Calculations on tetragonal Ag₃Mg₂Ca (P4/mmm, no. 123) with optPBE-vdW yield a volume of 20.8 Å³/atom.
With r2SCAN meta-GGA, we obtain for tetragonal Al₆VTi (P4/mmm, no. 123) a volume of 15.0 Å³/atom.
With revTPSS, we obtain for orthorhombic Cd₃SSeTe (Imm2, no. 44) a volume of 29.8 Å³/atom.
Calculations on monoclinic AlAg₂ (Cm, no. 8) with HSE06 hybrid DFT yield a volume of 16.9 Å³/atom.
With r²SCAN+SOC, we obtain for orthorhombic AuW₅ (Cmmm, no. 65) a volume of 16.1 Å³/atom.
Experiment gives MgS (Fm-3m) a volume of 17.61 Å³/atom (diffraction). Calculations on MgS (P3m1) with PET-MAD-S 1.6 (machine-learned potential) yield a volume of 22.7 Å³/atom.
Calculations on rhombohedral SnAu₂Ba (R3̄m, no. 166) with SevenNet-0 (machine-learned potential) yield a volume of 28.5 Å³/atom.
Calculations on cubic InCu₄Mg (F4̄3m, no. 216) with r2SCAN meta-GGA yield a volume of 14.2 Å³/atom.
Calculations on L11 PdPt with r2SCAN meta-GGA yield a volume of 15.1 Å³/atom.
With HSE06 hybrid DFT, we obtain for tetragonal AlMoV₂ (P4₂/mmc, no. 131) a volume of 14.0 Å³/atom.
Calculations on Ti4IrAg (P4/mmm) with DFT (PBEsol) yield a volume of 15.9 Å³/atom.
With r²SCAN+rVV10, we obtain for orthorhombic WMn₃B₈ (Fmmm, no. 69) a volume of 8.4 Å³/atom.